formula	symmetry	lab value	theory	remark	result
W3Co2Si	Fd-3m	-	r²SCAN	the magnetic order is undecided	maximum atomic magnetic moment μ_max 1.21 μB; saturation magnetization 0.45 T; magnitude of the spin polarization at the Fermi level 19 %
MnP2 (manganese phosphide)	C2/m	-	r²SCAN	-	maximum atomic magnetic moment μ_max 1.22 μB; saturation magnetization 0.00 T; magnitude of the spin polarization at the Fermi level 0.0 %; lowest energy among non-FM spin configurations, referenced to FM -82.3 meV per magnetic atom
SrLaNiO4 (strontium lanthanum nickel oxide)	Cmmm	-	r²SCAN	-	maximum atomic magnetic moment μ_max 1.31 μB; saturation magnetization 0.00 T; lowest energy among non-FM spin configurations, referenced to FM -75.2 meV per magnetic atom
delafossite CuFeO2	R-3m	ordered moment = 4.4 μB (for Fe, by neutron diffraction), saturation moment per atom = 1.25 μB (delafossite, rhombohedral, powder, in a saturating field, 8 K, pulsed-field magnetization)	r²SCAN+U+rVV10	-	maximum atomic magnetic moment μ_max 3.98 μB; saturation magnetization 0.00 T; lowest energy among non-FM spin configurations, referenced to FM -10 meV per magnetic atom
Sc2TcO5	C2/m	-	r²SCAN	-	maximum atomic magnetic moment μ_max 1.11 μB; saturation magnetization 0.25 T
Co3O5 (cobalt oxide)	C2/c	-	r²SCAN+U	the magnetic order is undecided	maximum atomic magnetic moment μ_max 0.36 μB; saturation magnetization 0.17 T; lowest energy among non-FM spin configurations, referenced to FM 1 meV per magnetic atom
Cr2WO6	P312	Cr2WO6 (P42/mnm): ordered moment = 2.14 μB (for Cr, 4.2 K)	r²SCAN+U	-	maximum atomic magnetic moment μ_max 2.50 μB; saturation magnetization 0.76 T; lowest energy among non-FM spin configurations, referenced to FM 6.5 meV per magnetic atom
NdMnRhGe2	I-4m2	-	r²SCAN	4f moments left out	maximum atomic magnetic moment μ_max 3.62 μB; saturation magnetization 0.00 T; magnitude of the spin polarization at the Fermi level 0.0 %; lowest energy among non-FM spin configurations, referenced to FM -96.4 meV per magnetic atom
Y-Co-Al compound Y2Co3Al	P3_121	-	r²SCAN	-	maximum atomic magnetic moment μ_max 1.71 μB; saturation magnetization 0.45 T; magnitude of the spin polarization at the Fermi level 14 %; lowest energy among non-FM spin configurations, referenced to FM 34.4 meV per magnetic atom
GdCo2S (gadolinium cobalt sulfide)	P4mm	-	r²SCAN	-	maximum atomic magnetic moment μ_max 7.15 μB; saturation magnetization 0.79 T; magnitude of the spin polarization at the Fermi level 10 %
RbW3O8 (rubidium tungsten oxide)	P-3m1	-	r²SCAN	-	maximum atomic magnetic moment μ_max 1.06 μB; saturation magnetization 0.00 T; lowest energy among non-FM spin configurations, referenced to FM -105 meV per magnetic atom
CaMnO4 (calcium manganese oxide)	I4_1/amd	-	r²SCAN	-	maximum atomic magnetic moment μ_max 0.80 μB; lowest energy among non-FM spin configurations, referenced to FM 10.5 meV per magnetic atom